Calculated properties

Task: estimate the r2SCAN+rVV10 result for La5Ge3 (P63/mcm, #193) (remark: the magnetic order is undecided).
Answer: total magnetic moment per atom 0.2 μ_B/atom

Task: estimate the r2SCAN result for Th2N2Po (I4/mmm).
Answer: formation enthalpy -2.0 eV atom⁻¹

Task: estimate the r2SCAN result for the (010) facet of La2Ti3O9 (P2/m, #10) (remark: may be polar).
Answer: E_surf 1.2 J/m2

Task: estimate the HSE06 result for TlAg3Al4O12 (Im-3, #204).
Answer: calculated smallest direct band-gap energy Eg,dir 2.45 eV

Task: estimate the r2SCAN result for Ta6AlBi (P4/mmm, #123).
Answer: V/N 20 A^3/atom

Task: estimate the derived from a search for surface states (r2SCAN+rVV10) result for BaPbS2 (P21/c, #14).
Answer: surface-to-bulk band gap ratio (semilocal DFT) 100 %

Q: What does r2SCAN give for interstitial He in La2CeYTi2O10 (Pm)?
A: The E_bind (single He interstitial) is -0.53 eV and the partial atomic volume of a single added He atom is 4.4 Å³.

Task: estimate the HSE06 result for gahnite (ZnAl2O4) (remark: or more).
Answer: minimum vertical separation between the two lowest conduction bands near the CBM (HSE06) 3 eV

Q: What does r2SCAN give for the (110) facet of Pb2WO5 (C2/m, #12)?
A: The energy of adsorption of H2O is -0.56 eV.

Task: estimate the r2SCAN result for Zr3O3N2 (P-1, #2).
Answer: V/N 14 A^3/atom

Q: What does r2SCAN give for Sc6SiS5 (C2/m, #12)?
A: The G is 62 GPa and the Young's modulus is 154 GPa.

Task: estimate the r2SCAN result for LaRu3B2 (P6/mmm, #191).
Answer: G 103 GPa and Young's modulus 267 GPa

Task: estimate the r2SCAN result for Pt3AsSe5 (P31m, #157).
Answer: V/N 21 A^3/atom

Task: estimate the r2SCAN+rVV10 result for Zn4BeS5 (I-4m2).
Answer: G 40 GPa and Young's modulus 103 GPa

Task: estimate the r2SCAN+rVV10 result for OsSbSe (P21/c, #14).
Answer: formation enthalpy -0.1 eV atom⁻¹

Task: estimate the r2SCAN result for OsSeS (P213, #198).
Answer: G 132 GPa and Young's modulus 321 GPa

Task: estimate the r2SCAN result for CuGa3P2S2 (P-4m2, #115).
Answer: B0 86 GPa

Task: estimate the r2SCAN+rVV10 result for CaIn2SnN4 (Pmn21, #31).
Answer: calculated energy band gap 0.9 eV

Q: What does r2SCAN give for CuV4S8 (F-43m)?
A: The V/N is 17 A^3/atom.

Q: What does HSE06 give for Cu9Mg4Cd2Sb3O18 (C2/m)?
A: The calculated energy band gap is 2.0 eV.

Q: What does r2SCAN give for the (10-13) facet of Zr4W3Mo3Si2 (P-6m2, #187)?
A: The E_surf is 2.5 J/m2.

Q: What does HSE06 give for pyrochlore Ca2Nb2O7?
A: The calculated energy band gap is 2.9 eV.
Experimentally, Ca2Nb2O7 (phase not stated) has a band gap of 4.3 eV (powder).

Task: estimate the r2SCAN result for Cs16W7O29 (P1, #1).
Answer: formation enthalpy -2.3 eV atom⁻¹

Task: estimate the r2SCAN result for VC (P4/mmm, #123).
Answer: V/N 9 A^3/atom
Experiment gives VC (Fm-3m) a volume of 9.14 Å³/atom (diffraction).

Task: estimate the r2SCAN result for the (10-12) facet of BaPbSi3O9 (P-6c2, #188) (remark: may be polar).
Answer: E_surf 1.2 J/m2

Task: estimate the r2SCAN result for AlCr4Te4 (I4/m, #87).
Answer: density 6.04 g/cc, energy relative to competing phases 184 meV/atom, atomization energy per atom 3.18 eV atom⁻¹ and total density of states (TDOS) at EF 0.55 per eV per atom

Q: What does r2SCAN give for Al3O3(BO3) (Pm, #6)?
A: The density is 2.91 g/cc, the energy relative to competing phases is 50 meV/atom and the atomization energy per atom is 6.49 eV atom⁻¹.

Task: estimate the r2SCAN result for the (130) surface of La4O5Te (I-4) (remark: may be polar).
Answer: E_surf 0.9 J/m2

Task: estimate the r2SCAN result for MgZnGaSbN4 (Pc, #7).
Answer: formation enthalpy -0.4 eV atom⁻¹

Q: What does r2SCAN give for CaNi (R-3m, #166)?
A: The V/N is 25 A^3/atom.

Task: estimate the PBEsol result for ScZrN2 (Cmmm).
Answer: G 177 GPa and Young's modulus 428 GPa

Q: What does r2SCAN+U give for YCoO3 (Pnma)?
A: The density is 6.35 g/cc.